Computed values

When CuCo6Ta (space group P4/mmm) is calculated with PBEsol+DMFT, the largest long-lived d-shell local moment in the paramagnetic state is 0.933 Bohr magnetons, the largest unscreened (instantaneous) d-shell local moment is 1.634 Bohr magnetons and the m*/m_band is 2.082.
When TiCr2 (space group Fd-3m) (at 12 GPa) is calculated with DFT-r2SCAN, the density of states within about 0.2 eV of the Fermi energy is 0.483 states/eV per atom.
When AlNaTe2 (space group P-3m1) is calculated with PBEsol+D3(BJ), the volume per atom is 25 Å³ per atom.
When ThCr2Si2-type BaRh2As2 (space group I4/mmm) (+2% uniaxial strain along [001]) is calculated with DFT-r2SCAN, the density of states within about 0.2 eV of the Fermi energy is 0.630 states/eV per atom, the elastic strain energy is 1.595 meV atom⁻¹ and the σ (uniaxial, tension positive) is 1.465 GPa.
We ran DFT-HSE06 on Be2STe (space group I-42d) (remark: doubtful) and found that its CBM effective mass is 0.33 m_0.
When CrC (space group Cmcm) is calculated with DFT-PBEsol, the volume per atom is 8 Å³ per atom.
We ran OFR2 on Cr2Ru (space group Fd-3m) and found that its density of states within about 0.2 eV of the Fermi energy is 0.769 states/eV per atom.
When CrNb3C2N2 (space group P3m1) (opposite spins on successive (0001) layers) is calculated with DFT-PBEsol, the density of states within about 0.4 eV of the Fermi energy is 0.507 states/eV per atom, the highest spin magnetic moment among all atomic sites is 1.575 Bohr magnetons and the ΔE vs. ferromagnetic start is 5.94 meV per Cr atom.
We ran DFT-PBEsol on SnCoPtMn (space group F-43m) and found that its magnetic moment is 1.3 μ_B/atom.
We ran DFT-r2SCAN on V2NbTaSe6 (space group R3) and found that its magnetic moment is 0.4 μ_B/atom.
When CaZnSSe (space group P63mc) is calculated with DFT-PBEsol, the ΔEf is -1.2 eV/atom.
We ran LAK on Zn5Ag (space group Cmmm) (remark: doubtful: it includes the strain energy of another functional's geometry) and found that its structural energy difference relative to the P-62m form is 45.24 meV atom⁻¹.
We ran DFT-PBEsol on NbRbCs2OF5 (space group I4mm) ((100) in-plane biaxial strain of +1%) and found that its density of states within about 0.2 eV of the Fermi energy is 0.548 states/eV per atom, its elastic strain energy is 0.337 meV atom⁻¹ and its mean biaxial stress (tension positive) is 0.457 GPa.
When BiInCs2I6 (space group R3) (shear strain of +1.5% between the [1-100] and [0001] directions) is calculated with SevenNet-0 (machine-learned potential) (remark: doubtful: it relaxed to a cell whose proportions differ from the given one's by over 8%), the elastic strain energy is 0.318 meV atom⁻¹ and the τ is 0.040 GPa.
When Zn3Hg3Se4Te2 (space group P3m1) (uniaxial strain ε = -3% along [0001]) is calculated with DFT-r2SCAN, the elastic strain energy is 5.847 meV atom⁻¹ and the σ (uniaxial, tension positive) is -2.147 GPa.
When AsSb (space group P21/m) is calculated with r2SCAN+rVV10, the volume per atom is 30 Å³ per atom. As measured, AsSb (R-3m) has a volume of 25.35 Å³/atom (diffraction).
We ran DFT-r2SCAN on PbAg2BaSSe3 (space group Cm) and found that its theoretical bandgap is 0.0 eV.
When Ga3Al2P4Sb (space group Imm2) (+1.5% biaxial strain in the (001) plane) is calculated with PET-OMAD-S (machine-learned potential), the volume per atom is 22 Å³ per atom.
When 1T-HfTe2 (space group P-3m1) (+1.6% [11-20] uniaxial strain, lateral dimensions fixed) is calculated with HSE06+D3(BJ), the density of states within about 0.2 eV of the Fermi energy is 0.061 states/eV per atom.
When ZrS (space group P4/nmm) (uniaxial strain ε = -2% along [100]) is calculated with DFT-HSE06, the density of states within about 0.2 eV of the Fermi energy is 0.460 states/eV per atom and the mean Fermi speed is 6.196 10⁵ m/s.
We ran DFT-HSE06 on PbNi5Ge (space group P4/mmm) (lattice parameters set to Pt5PbGe values) and found that its compression modulus is 28 GPa.
When Ga5N4Sb (space group R3m) ((0001) in-plane biaxial strain of +0.5%) is calculated with GFN1-xTB (tight binding), the volume per atom is 15 Å³ per atom.
When Mo2C (space group P-31m) is calculated with SevenNet-l3i5 (machine-learned potential), the volume per atom is 13 Å³ per atom.
When Sn2Te3 (space group R-3m) ((0001) in-plane biaxial strain of +2.4%) is calculated with rev-vdW-DF2, the density of states within about 0.2 eV of the Fermi energy is 0.567 states/eV per atom and the mean biaxial stress (tension positive) is 0.630 GPa.